First-principles data

| Compound | Space group | Case | Method | Volume [Å³ per atom] | experiment |
|---|---|---|---|---|---|
| TaNbOs₈ | P2₁/m, #11 | treated as non-magnetic | DFT-r2SCAN | 15 | - |
| ScRh₃Al | C2/m, #12 | - | DFT-r2SCAN | 15 | - |
| Cr₂GaC (chromium gallium carbide) | P6₃/mmc, #194 | - | DFT-r2SCAN | 12 | - |
| V₄MnFe₂ | P4/mmm, #123 | - | DFT-r2SCAN | 13 | - |
| α-Ga2O3 | R-3c | - | r2SCAN+rVV10 | 10 | Ga2O3 (C2/m): volume 10.44 Å³/atom (273 K, diffraction) |
| CoAl₂Si | Pnma, #62 | - | DFT-r2SCAN | 14 | - |
| Li₂BaCl₄ | I422, #97 | - | PBE0 | 25 | - |
| ScGaN₂ | R-3m, #166 | - | DFT-r2SCAN | 10 | - |
| SbF₃ (antimony trifluoride) | P4/nmm, #129 | treated as non-magnetic | r2SCAN+rVV10 | 16 | SbF3 (Ama2): volume 16.76 Å³/atom (diffraction) |
| CaBi₂ZrS₆ | P-3m1, #164 | - | DFT-r2SCAN | 26 | - |
| NiMoO₃ | P1, #1 | - | r2SCAN+U | 11 | - |
| SrRuO3 | P63/mmc | - | DFT-r2SCAN | 13 | SrRuO3 (Pnma): volume 12.08 Å³/atom (diffraction) |